{"formula": "Pt6Ni2Al", "case": "(001) surface slab, thickness t ≈ 8 Å (ordered-cell indices), Ir substitution at the outermost Pt sites", "xc": "r2SCAN meta-GGA", "remark": "doubtful", "work function Φ [eV]": 5.11}
{"formula": "alpha-PbO2-type SnO2", "sg": "Pbcn", "case": "Cd substituting for Sn, 1 in 8", "xc": "r2SCAN meta-GGA", "net magnetic moment of the simulation cell (spin only) [μ_B]": 2, "largest local magnetic moment (spin contribution) [μ_B]": 0.274}
{"formula": "Fe3Co3Ni", "sg": "I4mm, #107", "xc": "GGA-PBEsol", "volume [Å³/atom]": 10.9}
{"formula": "Hf2NiAg3", "sg": "P4mm, #99", "xc": "HSE06 hybrid DFT", "net magnetization [μ_B/atom]": 0.07}
{"formula": "CsKAgSb", "sg": "Ama2", "xc": "r2SCAN+D3(BJ)", "E_form [eV per atom]": -0.47}
{"formula": "(11-20)-oriented NiAgAl3 surface", "sg": "R3m, #160", "case": "8.5 Å thick film", "xc": "BEEF-vdW", "remark": "doubtful: it includes the strain energy of another functional's geometry", "surface energy per unit area [J/m2]": 1.17}
{"formula": "Ba3YSb3", "sg": "C2/c, #15", "xc": "B3LYP", "calculated widest band gap in the vicinity of the Fermi level [eV]": 1.292, "calculated ε(lowest unoccupied) − ε(highest occupied) [eV]": 1.292}
{"formula": "Ga4NPAs2", "sg": "I-42m, #121", "case": "substitutional lead impurity at the gallium site (Pb(Ga)), 1/16 substitution", "xc": "GGA-PBEsol", "calculated ε(lowest unoccupied) − ε(highest occupied) [eV]": 0.000}
{"formula": "Ca2InGaN2", "sg": "P4mm, #99", "case": "substitutional ytterbium impurity at the calcium site (Yb(Ca)) (site 1 of 2), 1/8 substitution", "xc": "PET-OMat-S (machine-learned potential)", "substitution energy [eV]": -1.67}
{"formula": "(100)-oriented CeAu4Zn2 surface", "sg": "I4/mmm, #139", "case": "3.5 Å thick film", "xc": "mBEEF", "net magnetization [μ_B/atom]": 0.19}
{"formula": "Ba2SrPbO5", "sg": "P-42m", "xc": "r2SCAN meta-GGA", "conduction-band effective mass [m_0]": 0.45}
{"formula": "Co2In3", "sg": "P-3m1, #164", "xc": "HISS", "density of electronic states g(E) within roughly 0.4 eV on either side of the Fermi level [states/eV per atom]": 0.240, "near-EF spin polarization [%]": 0.05, "largest local magnetic moment (spin contribution) [μ_B]": 1.894}
{"formula": "Mg3ScPt12", "sg": "P4/mmm, #123", "case": "neutral vacant platinum site (Va(Pt)) (site 3 of 5), 32 atoms per supercell, pure elements as reference", "xc": "SevenNet-l3i5 (machine-learned potential)", "E_f [eV]": 1.52}
{"formula": "WMoS3Se", "sg": "C2/m, #12", "case": "2D form, 3L", "xc": "r2SCAN+D3(BJ)", "orientationally averaged effective hole mass (harmonic average) [m_0]": 0.833}
{"formula": "Fr4RbBr5", "sg": "Immm, #71", "xc": "PET-MAD-S 1.6+D3(BJ) (machine-learned potential)", "remark": "doubtful: it relaxed to a cell whose proportions differ from the given one's by over 8%", "volume [Å³/atom]": 47.8}
{"formula": "(110)-oriented Ti2MoNi surface", "sg": "P4/mmm, #123", "case": "8.7 Å thick film", "xc": "v2-sregTM", "density of electronic states g(E) within roughly 0.2 eV on either side of the Fermi level [states/eV per atom]": 1.064}
{"formula": "Mg2Cd4S3Se3", "sg": "P3m1, #156", "case": "neutral vacant cadmium site (Va(Cd)) (next to 4 Se), cell size N_atoms = 48", "xc": "r2SCAN+rVV10", "calculated widest band gap in the vicinity of the Fermi level [eV]": 1.520, "calculated ε(lowest unoccupied) − ε(highest occupied) [eV]": 0.000}
{"formula": "C54 titanium disilicide", "case": "substitutional tin impurity at the titanium site (Sn(Ti)), 1/12 substitution", "xc": "r2SCAN meta-GGA", "unit-cell parameter a [Å]": 4.778, "unit cell dimension b [Å]": 8.311, "lattice constant c [Å]": 8.638, "mean dopant-site bond length (CN = 10) [Å]": 2.864, "volume change per atom [%]": 2.424}
{"formula": "CuAgSb2", "sg": "Pm", "xc": "r2SCAN-L", "remark": "doubtful: it includes the strain energy of another functional's geometry", "mixing energy relative to AgSb and CuSb in the Cmcm structure [meV per atom]": 32.60}
{"formula": "KHO", "sg": "P21/c", "case": "Rb substituting for K, 1 in 24", "xc": "HSE06 hybrid DFT", "remark": "doubtful: the cells may differ in a second way, such as a distortion that only some of them made, so their differences needn't come from the stated change", "substitution energy [eV]": 0.20}
{"formula": "(10-10)-oriented SrIrZn2 surface", "sg": "R-3m, #166", "case": "9.9 Å thick film", "xc": "DFT-LDA", "work function Φ [eV]": 2.67}
{"formula": "(010)-oriented AgBi2S3F surface", "sg": "P21/m, #11", "case": "5.9 Å thick film", "xc": "HSE06 hybrid DFT", "ionisation energy [eV]": 5.61}
{"formula": "PdIn", "case": "(001) film, about 10 Å thick, with Sn for the outermost In", "xc": "HSE12s", "work function Φ [eV]": 4.33}
{"formula": "C15 TaCo2", "case": "substitutional antimony impurity at the cobalt site (Sb(Co)), 1/16 substitution", "xc": "GGA-PBEsol", "substitution energy [eV]": 0.57}
{"formula": "(10-11)-oriented Co3Ge2 surface", "sg": "R-3m, #166", "case": "12.5 Å thick film", "xc": "GGA-PBEsol", "net magnetization [μ_B/atom]": 0.25}
{"formula": "ScVB4", "sg": "P6/mmm, #191", "xc": "PET-OMAD-S (machine-learned potential)", "minimum optical phonon frequency ω_min at the Γ point (imaginary modes negative) [1/cm]": 275.6}
{"formula": "(010)-oriented Ta3W2C5 surface", "sg": "Immm, #71", "case": "4.4 Å thick film", "xc": "GGA-PBEsol", "density of electronic states g(E) within roughly 0.2 eV on either side of the Fermi level [states/eV per atom]": 0.569}
{"formula": "Ag3AuSn", "sg": "Cm, #8", "xc": "PET-OMat-S (machine-learned potential)", "incompressibility [GPa]": 82}
{"formula": "Cu8GaAl2", "sg": "P-1, #2", "case": "substitutional nickel impurity at the copper site (Ni(Cu)) (site 3 of 4), 1/24 substitution", "xc": "GGA-PBEsol", "density of electronic states g(E) within roughly 0.4 eV on either side of the Fermi level [states/eV per atom]": 0.273}
{"formula": "Pd2Ni3GeSi3", "sg": "Amm2", "xc": "WC", "calculated bandgap [eV]": 0.00}
{"formula": "Ca4Ag3Ge", "sg": "R-3m, #166", "case": "substitutional silicon impurity at the germanium site (Si(Ge)), 1/4 substitution", "xc": "DFT-LDA", "substitution energy [eV]": 0.48}
{"formula": "ErCuSi", "sg": "P63/mmc, #194", "xc": "HSEsol", "density of electronic states g(E) within roughly 0.4 eV on either side of the Fermi level [states/eV per atom]": 0.265, "near-EF spin polarization [%]": 20.42, "largest local magnetic moment (spin contribution) [μ_B]": 3.029, "experiment": "ordered moment = 9.1 μB (for Er, neutron powder diffraction)"}